Simulation summary

* tetragonal dicobalt boride (space group I4/mcm), -0.8% biaxial strain in the (001) plane: r2SCAN volume 8.5 Å3/atom; vs experiment: unstrained Co2B (I4/mcm): volume = 8.85 Å³/atom (diffraction)
* orthorhombic ordered Sn₀.₂₅Si₀.₇₅ (space group Pmmn), -2.25% biaxial strain in the (010) plane: GFN1-xTB (tight binding) volume 23.6 Å3/atom